* BeSbSe₃ (R3̄): PBE+D3(BJ) atomic volume 22.1 Å3/atom
* ZnSnSSe (Amm2), at 6 gigapascals: r2SCAN N(E) within ~0.2 eV of E_F 0.225 states/eV per atom, ⟨v_F⟩ 5.375 10⁵ m/s
* Sr2NbInO6 (Fm-3m), at 4.5 GPa: PET-OMat-S+D3(BJ) (machine-learned potential) atomic volume 13.6 Å3/atom; vs observed: Sr2NbInO6 (P21/c) at ambient pressure: volume 13.36 Å³/atom (diffraction)
* Ni-Ag-Al compound Ni₃AgAl₄ (Cmmm), under biaxial strain of -0.75% in the (001) plane: PBEsol N(E) within ~0.2 eV of E_F 0.326 states/eV per atom, mean in-plane stress (negative in compression) -1.266 GPa
* Na₂TaNbO₆ (sodium tantalum niobium oxide) (R3): r2SCAN (remark: doubtful) direction-averaged hole mass m_h (harmonic mean) 4.862 m0
* Pt₂TaSi (platinum tantalum silicide) (Pmc2₁), under uniaxial strain of +0.75% in the [001] direction: r2SCAN N(E) within ~0.2 eV of E_F 0.449 states/eV per atom
* La₄PdCuO₈ (lanthanum palladium copper oxide) (C2/m): PBE ⟨d⟩ from the Cu site to its 6 NNs 2.102 Å
* Sc2GaAlO6 (Cm): PBEsol density 4.282 g/cm3, average nearest-neighbor distance ⟨d_NN⟩ 1.897 Å, lattice parameter a 12.07 Å, cell length b 3.160 Å, lattice parameter c 5.772 Å, angle between the a and c axes of the conventional cell 95.31 deg
* Sc2Se2Te (R-3m): rVV10 average electron effective mass 0.77 m0
* InAl₃P₂As₂ (Pm): HSE06 theoretical band-gap energy 1.73 eV
* InS (indium monosulfide) (C2/m): GW (G0W0 from PBE) theoretical E_g^dir 2.028 eV; vs observed: InS (β, orthorhombic): smallest direct gap 2.58 eV
* TaWMo₂C₄ (tantalum tungsten molybdenum carbide) (P6̄m2), under uniaxial strain of -3% in the [11̄00] direction: PET-OMat-S (machine-learned potential) strain energy E_s 4.750 meV per atom, uniaxial stress (+ tensile, − compressive) -4.379 GPa
* NaAgCrO₃ (sodium silver chromium oxide) (Fddd): r2SCAN maximum atom-resolved spin moment 2.830 μB
* ordered AgCl₀.₆I₀.₄ (Immm), under biaxial strain of +3% in the (001) plane: GFN1-xTB (tight binding) average electron effective mass 0.57 m0
* ScNbO₄ (scandium niobate) (P4̄m2), at 3 gigapascals: GW (G0W0 from PBE) theoretical band-gap energy 2.93 eV; vs observed: ScNbO4 (monoclinic wolframite-type, P2/c) at ambient pressure: band gap 4.8 eV (powder, UV-vis diffuse reflectance)
* TiN (titanium nitride) (P6̄m2): MACE-MPA-0 (machine-learned potential) atomic volume 9.8 Å3/atom; vs observed: TiN (Fm-3m): volume 9.51 Å³/atom (diffraction)
* ordered CdSe₀.₅Te₀.₅ (P4̄m2): PBE average electron effective mass 0.04 m0
* Ge₂BiSbSe₅ (R3m), under biaxial strain of -1% in the (0001) plane: rev-vdW-DF2 lattice parameter a 3.974 Å, lattice parameter c 51.29 Å, density 6.185 g/cm3, average nearest-neighbor distance ⟨d_NN⟩ 2.760 Å, shortest Sb nearest-neighbour distance 2.824 Å, distance from Sb to its farthest first-shell neighbor 2.958 Å
* NiHgF₃ (nickel mercury fluoride) (Pm3̄m), magnetic moments reversed on every other (110) plane: BLYP+U magnetization M 0.00 μB per atom
* Sc3SnGe (Pm-3m): PBEsol heat of formation -0.44 eV atom⁻¹
* CrPAs (C2/m): PBEsol shortest As nearest-neighbour distance 2.448 Å, distance from As to its farthest first-shell neighbor 2.794 Å
* NaAsSeTe (R3m): PBE (remark: doubtful) direction-averaged hole mass m_h (harmonic mean) 0.517 m0
* Mn-Fe-Pd-Ni compound Mn₃FePd₃Ni (Imm2), under uniaxial strain of -3% in the [100] direction: PBEsol (remark: not the ground state) magnetization M 1.97 μB per atom
* YCI, sheet, +2% uniaxial strain along a shortest lattice vector: PBE theoretical band-gap energy 0.00 eV